We ran SG4 on orthorhombic Sc2HfTe4 (space group Cmmm, #65) and found that its average volume per atom is 26.4 Å³/atom.
We ran Stillinger-Weber (force field) on monoclinic Cd3HgZn2Te3Se3 (space group Cm, #8) and found that its average volume per atom is 28.9 Å³/atom.
When ZnAl2HfN4 (space group I-42m) is calculated with vdW-DF2, the average volume per atom is 12.8 Å³/atom.
We ran rigid-ion Morse (force field) on rhombohedral MnO (manganese(II) oxide) (space group R3m, #160) (remark: doubtful: it relaxed to a cell whose proportions differ from the given one's by over 8%) and found that its average volume per atom is 14.0 Å³/atom. Experiment gives MnO (Fm-3m) a volume of 10.99 Å³/atom (diffraction).
We ran PBEsol on tetragonal RbP3 (space group I4/mcm, #140) and found that its average volume per atom is 31.9 Å³/atom.
We ran PET-OMat-S (machine-learned potential) on Sc6Ir3Ni2Pd (space group Cmmm) and found that its average volume per atom is 16.8 Å³/atom.
When zinc-blende aluminum nitride is calculated with PBEsol, the average volume per atom is 10.5 Å³/atom. As measured, AlN (P63mc) has a volume of 10.43 Å³/atom (diffraction).
When tetragonal Sr2InO3F (space group P4/nmm, #129) is calculated with vdW-DF3-opt1, the average volume per atom is 15.6 Å³/atom.
When MnIr2Ga (space group Fm-3m) is calculated with PET-OMat-S (machine-learned potential), the average volume per atom is 14.0 Å³/atom.
We ran LDA on orthorhombic Sc2ZrN3 (space group Immm, #71) ([010] axis strained uniaxially by -1%) and found that its average volume per atom is 11.0 Å³/atom.
We ran r²SCAN+D3(BJ)-ATM+SOC on tetragonal BaGaAlSe4 (space group P4/nbm, #125) (under biaxial strain of +0.75% in the (001) plane) and found that its average volume per atom is 29.1 Å³/atom.
We ran PBEsol on trigonal SnCd5Se5Te (space group P3m1, #156) and found that its average volume per atom is 23.6 Å³/atom.
When In4As3Sb (space group Amm2) is calculated with LDA, the average volume per atom is 29.2 Å³/atom.
We ran HSE06 on orthorhombic MgSc2Co2 (space group Immm, #71) (at 1.5 GPa) and found that its average volume per atom is 16.3 Å³/atom.
When cubic strontium chloride is calculated with MS0, the average volume per atom is 28.9 Å³/atom. When it is measured, the volume is 28.23 Å³/atom (diffraction).
We ran LDA on monoclinic LaIn2BiTe4 (space group P2/m, #10) (under biaxial strain of +1.2% in the (001) plane) and found that its average volume per atom is 33.4 Å³/atom.
When rhombohedral CsMgN3O6 (space group R3, #146) is calculated with PBEsol, the average volume per atom is 13.4 Å³/atom.
We ran LDA on rhombohedral Sr2NH (strontium nitride hydride) (space group R3m, #160) and found that its average volume per atom is 18.6 Å³/atom.
We ran HISS on rhombohedral Ba2Mg3In (space group R-3m, #166) and found that its average volume per atom is 33.1 Å³/atom.
When TiZrS2Se2 (space group P-3m1) (at 6 GPa) is calculated with r²SCAN+D3(BJ), the average volume per atom is 19.9 Å³/atom.
We ran r²SCAN+D3(BJ)-ATM on rhombohedral NaBiHf2O6 (space group R3, #146) and found that its average volume per atom is 13.3 Å³/atom.
When rhombohedral Sc4S3 (space group R-3m, #166) is calculated with r²SCAN+rVV10, the average volume per atom is 18.9 Å³/atom.
We ran PET-MAD-S 1.6 (machine-learned potential) on rhombohedral MoV2C2 (space group R-3m, #166) and found that its average volume per atom is 10.6 Å³/atom.
When tetragonal AgCu2AsSe4 (space group I-42m, #121) is calculated with r²SCAN, the average volume per atom is 22.8 Å³/atom.
We ran HSE06 on orthorhombic V2PdSi2 (space group Immm, #71) and found that its average volume per atom is 13.5 Å³/atom.
We ran mBEEF on orthorhombic Ca2SbPtN2 (space group Pmmm, #47) and found that its average volume per atom is 18.5 Å³/atom.
When monoclinic CuCdGaS3 (space group Cm, #8) is calculated with SevenNet-l3i5 (machine-learned potential), the average volume per atom is 21.3 Å³/atom.
We ran r²SCAN on cubic HfNbCr4 (space group F-43m, #216) and found that its average volume per atom is 14.2 Å³/atom.
When tetragonal MnCo2AgN (space group P4/mmm, #123) is calculated with HSE06, the average volume per atom is 12.2 Å³/atom.
When orthorhombic La2SSe2 (space group Immm, #71) is calculated with PBEsol, the average volume per atom is 32.6 Å³/atom.
When trigonal MgLaNi2Bi2 (space group P-3m1, #164) is calculated with SevenNet-0 (machine-learned potential) (remark: doubtful: it relaxed to a cell whose proportions differ from the given one's by over 8%), the average volume per atom is 22.7 Å³/atom.
We ran vdW-DF-cx on InCu2PSe4 (space group I-42m) and found that its average volume per atom is 24.2 Å³/atom.